Calculated properties

Crystal & Symmetry & Case & Theory & Theoretical smallest valence-to-conduction band separation at the same k-point [eV] & lab value \\
\hline
CdSiP$_2$ chalcopyrite & - & - & DFT-HSE06 & 2.03 & smallest direct gap 2.65 eV (298 K) \\
Na2ZnGe2S6 & Cc & on the r2SCAN structure & DD-r2SCANH with spin-orbit coupling & 4.30 & band gap 3.25 eV \\
NaCl-type CeN & - & on the r2SCAN structure & HISS & 0.38 & - \\
HgCl2 & Pnma & - & r2SCANh & 4.06 & optical gap 4.45 eV (300 K, optical absorption edge) \\
zero-dimensional perovskite Cs$_4$PbBr$_6$ & R$\bar{3}$c & on the r2SCAN+rVV10 structure & r2SCAN0 & 5.68 & optical gap 3.6 eV (powder, 295 K, diffuse reflectance) \\
Hg$_3$AsS$_4$Br & P6$_3$mc & on the r2SCAN structure & DD-r2SCANH with spin-orbit coupling & 2.87 & - \\
bismuthinite (Bi2S3) & Pnma & - & B3LYP & 2.49 & Bi2S3 (Pnma): smallest direct gap 1.7 eV (electrodeposited film) \\
AgI & F-43m & - & HSEsol & 2.35 & band gap 2.8 eV (zincblende) \\
beta-Ga$_2$O$_3$ & - & on the r2SCAN structure & HISS & 5.34 & smallest direct gap 4.9 eV (β, ARPES) \\
K2Te & Fm-3m & on the r2SCAN+rVV10 structure & DD-r2SCANH with spin-orbit coupling & 3.95 & - \\
Rb$_2$Cu$_2$TiS$_4$ & P4$_2$/mcm & - & PBE0 & 3.78 & - \\
stibnite Sb$_2$S$_3$ & - & - & PBE0 & 2.71 & smallest direct gap 1.72 eV (single crystal, direct, optical absorption) \\
NaLiHSiB3O8 & P21/c & - & BLYP & 5.18 & - \\
α-V2O5 & Pmmn & on the r2SCAN+rVV10 structure & an optimally tuned hybrid & 3.81 & smallest direct gap 2.3 eV (powder, diffuse reflectance) \\
β-KBiSe$_2$ & - & - & B3LYP & 2.41 & KBiSe2 (alloy, Fm-3m): band gap 0.84 eV (diffuse reflectance) \\
Hg$_3$AsS$_4$Cl & P6$_3$mc & on the r2SCAN structure & G0W0@r2SCAN & 3.04 & - \\